Calculated properties

Crystal, Symmetry, System, Method, Remark, Result, measured
cubic Ru4ThP12, Im-3, "Si_P, 1 out of 24", DFT (PBEsol), -, calculated energy gap between occupied and unoccupied states 0.000 eV, -
hexagonal Ga3InAg3 (0001), P63/mmc, film thickness 7.1 Å, SG4, doubtful, electronic density of states near the Fermi level (within about 0.2 eV) 0.418 states/eV per atom, -
monoclinic ScY5N6 (0 1 0), C2/m, film thickness 15.3 Å, hybrid DFT (HSE06), -, calculated smallest valence-to-conduction band gap at the same k-point 1.124 eV, -
RhPtNiAl3, P4mm, "(110) surface, 6.2 Å film", DFT (r2SCAN), -, E_surf 1.64 J m-2, -
monoclinic ZrS3 (zirconium trisulfide), P21/m, "Ca_Zr, 1 out of 8", HSE06+D3(BJ), -, calculated largest spacing between adjacent energy levels near the Fermi level 1.071 eV; calculated energy gap between occupied and unoccupied states 0.748 eV; total spin moment m_s of the cell 2 μB; largest atomic spin magnetic moment 0.246 μB, undoped ZrS3 (P21/m): optical gap 2.0 eV (rounded literature value)
rhombohedral Al6Ge5, R-3c, -, PBE0, -, calculated largest spacing between adjacent energy levels near the Fermi level 1.637 eV; calculated energy gap between occupied and unoccupied states 1.637 eV, -
cubic AlCu3Te4, P-43m, "Co_Al, 1 out of 4", DFT (r2SCAN), doubtful, substitutional energy 1.25 eV, -
WSTe, -, "V_Te^0 in a sheet, supercell size: 48 atoms", DFT (PBEsol), doubtful, E_vac − E_VBM 5.76 eV, -
cubic Ag2YLa, Fm-3m, "Pt_Ag, 1 out of 16", PET-OMat-S (machine-learned potential), -, substitutional energy -1.78 eV, -
fluorite-type cobalt disilicide, Fm-3m, "Cr_Co, 1 out of 8", hybrid DFT (HSE06), -, electronic density of states near the Fermi level (within about 0.4 eV) 0.226 states/eV per atom, -
tetragonal Ru4NbTi3, P4/mmm, "V_Ti^0 (site 1 of 2), supercell size: 32 atoms", r2SCAN+SOC, doubtful, electronic density of states near the Fermi level (within about 0.4 eV) 0.348 states/eV per atom, -
orthorhombic Cu10NiCo5, Amm2, -, PET-OMat-S (machine-learned potential), -, mean atomic volume 11.5 Å³ per atom, -
trigonal HgCd2S3 (11-20), P3m1, film thickness 8.3 Å, DFT (PBEsol), -, E_surf 0.35 J m-2, -
tetragonal PbBaCl4, P4/mmm, -, DFT (r2SCAN), -, hole eff. mass (directional harmonic avg.) 1.506 m_e, -
orthorhombic PtMgSi, Pnma, "Sb_Si, 1 out of 16", hybrid DFT (HSE06), -, electronic density of states near the Fermi level (within about 0.4 eV) 0.231 states/eV per atom, -
L12-ordered CuAu3, -, "Ni_Au, 1 out of 24", r2SCAN+rVV10, -, electronic density of states near the Fermi level (within about 0.4 eV) 0.292 states/eV per atom, -
orthorhombic CuAg3Ba4, Pmm2, "V_Ba^0 (next to 5 Ag and 2 Cu), supercell size: 32 atoms, reference: pure elements", vdW-DF2, doubtful: it includes the strain energy of another functional's geometry, E_f 1.13 eV, -
orthorhombic Co3FeGe, Cmcm, -, hybrid DFT (HSE06), -, electronic density of states near the Fermi level (within about 0.2 eV) 0.172 states/eV per atom; spin polarization ratio near the Fermi energy 32.69 %; largest atomic spin magnetic moment 3.257 μB, -
trigonal Bi3TeS2, P-3m1, "Se_S (6-fold site), 1 out of 12", rVV10, -, calculated energy gap between occupied and unoccupied states 0.000 eV, -
monoclinic VTiO3 (1 1 0), P21/m, film thickness 9.8 Å, DFT (r2SCAN), doubtful, electronic density of states near the Fermi level (within about 0.2 eV) 0.240 states/eV per atom; spin polarization ratio near the Fermi energy 80.33 %; largest atomic spin magnetic moment 1.879 μB, -
monoclinic ordered W0.4Mo0.6S2, Cm, -, r2SCAN+rVV10, -, mean atomic volume 18.1 Å³ per atom, -
SbAsN2O2, P1, -, hybrid DFT (HSE06), doubtful, hole eff. mass (directional harmonic avg.) 2.066 m_e, -
monoclinic ordered Cd0.75Zn0.25S0.75Te0.25 (0 1 0), Cm, film thickness 10.3 Å, EV93, -, EA 3.36 eV, -
orthorhombic SnPb4Te5, Immm, "Cu_i^0, supercell size: 30 atoms, reference: pure elements", BEEF-vdW, doubtful: it includes the strain energy of another functional's geometry, E_f 1.33 eV, -